Computed values

Within vdW-DF2, P1 Se1 Ti1 (Immm) is found to have a calculated VBM–CBM gap of 0.00 eV.
B4 C1 Cl6 O1 (R3m) (at 4 gigapascals) was studied in LDA, where its calculated VBM–CBM gap equals 3.60 eV.
Ba2 Cu1 Li1 Sb2 (P-6m2) was studied in evGW@r2SCAN, where its calculated VBM–CBM gap equals 0.88 eV.
Within PBEsol+SOC, Mg3 Mn1 Ni2 (P4/mmm) (remark: not the ground state) is found to have a calculated VBM–CBM gap of 0.00 eV.
As measured, Cd1 O4 Zn3 (alloy, P63mc) has a band gap of 2.46 eV (film, near-band-edge luminescence). Cd1 O4 Zn3 (P-4m2) (-2.25% biaxial (001) strain at constant perpendicular cell length) was studied in PBE0, where its calculated VBM–CBM gap equals 2.53 eV.
Within HSE06, Mo1 Nb2 O8 (Cmm2) is found to have a calculated VBM–CBM gap of 2.64 eV.
Within PBEsol, Ba1 Si1 Zn1 (P6_3/mmc) (-1.2% biaxial strain parallel to (10-10)) is found to have a calculated VBM–CBM gap of 0.00 eV.
When HgSe (F-43m) is measured, the band gap is 0.0 eV (zero-gap material). Within sX-LDA, rocksalt mercury selenide (Fm-3m) is found to have a calculated VBM–CBM gap of 0.00 eV.